Simulation summary

GGA-PBEsol predicts that Hf2O8SnZr (Pmm2, #25) has a theoretical density of 8.662 g/cm³, an average nearest-neighbor distance of 2.054 Å, a lattice constant a of 3.565 Å, a unit cell dimension b of 3.574 Å, a unit-cell parameter c of 10.45 Å and an average Sn-site bond length (4 nearest neighbors) of 2.057 Å. GGA-PBE gives KPbCO3F (P-6m2) a theoretical density of 4.449 g/cm³, an average nearest-neighbor distance of 1.863 Å, a lattice constant a of 5.387 Å, a unit-cell parameter c of 4.832 Å and an average Pb-site bond length (2 nearest neighbors) of 2.416 Å. r²SCAN predicts that AlO6Pb2Ta (Pmm2, #25) has a theoretical density of 9.735 g/cm³, an average nearest-neighbor distance of 2.072 Å, a lattice constant a of 3.953 Å, a unit cell dimension b of 7.836 Å, a unit-cell parameter c of 3.956 Å and an average Al-site bond length (6 nearest neighbors) of 1.961 Å. GGA-PBEsol gives MgRu (P4/mmm, #123) a theoretical density of 6.903 g/cm³, an average nearest-neighbor distance of 2.698 Å, a lattice constant a of 2.698 Å, a unit-cell parameter c of 4.144 Å and an average Ru-site bond length (14 nearest neighbors) of 2.925 Å. GGA-PBEsol gives KLaO6Sn2 (P4/mmm, #123) a theoretical density of 6.354 g/cm³, an average nearest-neighbor distance of 2.183 Å, a lattice constant a of 4.045 Å, a unit-cell parameter c of 8.169 Å and an average Sn-site bond length (6 nearest neighbors) of 2.045 Å. rev-vdW-DF2 gives Re3Se3Te5W (P3m1, #156) a theoretical density of 9.443 g/cm³, an average nearest-neighbor distance of 2.640 Å, a lattice constant a of 3.515 Å, a unit-cell parameter c of 26.59 Å and an average Re-site bond length (6 nearest neighbors) of 2.619 Å. PBE+D3(BJ) gives ZrTe2 (P-3m1) a theoretical density of 6.761 g/cm³, an average nearest-neighbor distance of 2.887 Å, a lattice constant a of 3.876 Å, a unit-cell parameter c of 6.541 Å and an average Zr-site bond length (6 nearest neighbors) of 2.887 Å. In the lab, ZrTe2 (P-3m1) shows a density of 6.38 g/cm³ and a = 3.95 Å (CdI2 type). r²SCAN predicts that cubic Laves phase CaPd2 has a theoretical density of 7.417 g/cm³, an average nearest-neighbor distance of 2.872 Å, a lattice constant a of 7.680 Å and an average Pd-site bond length (6 nearest neighbors) of 2.715 Å. Experimentally, it has a = 7.652 Å (powder X-ray diffraction).